DFT results

Formula & Symmetry & Case & Theory & Remark & Result & lab value \\
\hline
NaCl-type cerium monosulfide & - & (1 1 0) slab, 10.1 Å film & DFT-PBE & - & average nearest-neighbor distance 2.802 Å; film thickness (nucleus to nucleus) 8.160 Å; min. internuclear distance 2.737 Å & - \\
carbon & Fd3̄m & (1 1 1) slab, 10.3 Å film, hydrogen-capped & optB88-vdW & doubtful: it includes the strain energy of another functional's geometry & excess energy per unit surface area vs. the bulk and free H₂ molecules -0.644 J/m² & - \\
HfVO4 & Pc & - & DFT-PBEsol & - & atomic volume 10.4 Å3/atom & - \\
Si₂Sn & I4̄m2 & tin-site aluminum (AlSn), 1 in 10 & DFT (r2SCAN) & - & calculated maximum gap around the Fermi energy 0.388 eV; calculated energy gap between occupied and unoccupied states 0.000 eV & - \\
hexagonal lanthanum(III) chloride & - & - & vdW-DF-cx & - & E_form -2.67 eV per atom & formation enthalpy = -1072 kJ/mol, or -2.778 eV/atom (powder, average of published experimental values) \\
Ge₃N₈Si₃ & C2 & - & DFT-PBEsol & - & lattice parameter a 9.364 Å; unit cell dimension b 6.638 Å; unit-cell edge length c 6.576 Å & - \\
C₂TiV & R3̄m & - & DFT-PBE & - & mean density of states in a window of roughly ±0.2 eV centred on E_F 0.423 states/eV per atom; Fermi velocity averaged over the Fermi surface 4.039 10⁵ m/s & - \\
palladium & - & (1 1 0) slab, 11.0 Å film & DFT (r2SCAN) & - & workfunction 4.74 eV & work function = 5.07 eV (single crystal, (110) face, recommended from several methods) \\
ferroelectric LN & R3c & (112̄0) slab, 7.7 Å film & r2SCAN+rVV10 & - & surface energy σ 1.49 J/m² & - \\
TiCrCN & R3m & (11-20) surface, 5.9 Å film & DFT-PBEsol & not the ground state & average nearest-neighbor distance 1.877 Å; film thickness (nucleus to nucleus) 4.498 Å; min. internuclear distance 1.817 Å & - \\
Sb₄Se₃Te₃ & C2/m & - & PBEsol+D3 & - & atomic volume 29.0 Å3/atom & - \\
TiGeSi & C2/c & (100) surface, 8.5 Å film & DFT-PBE & - & workfunction 4.19 eV & - \\
MoSe2 & - & sheet & DFT (r2SCAN) & - & VBM depth below vacuum 5.50 eV & - \\
As₃PSn₄ & Pm3̄m & neutral arsenic antisite on the tin site (AsSn) (next to 6 As), 32-atom cell, from the pure elements & DFT-PBE & doubtful & formation energy E_f 0.39 eV & - \\
scandium aluminate & R3̄ & - & rigid-ion Morse (force field) & - & frequency of the lowest Γ-point optical mode (negative values denote imaginary frequencies) 239.1 cm⁻¹ & - \\
AsLiMn & P4/nmm & (1 0 0) slab, 9.6 Å film & DFT (r2SCAN) & not the ground state & calculated energy gap 0.00 eV & - \\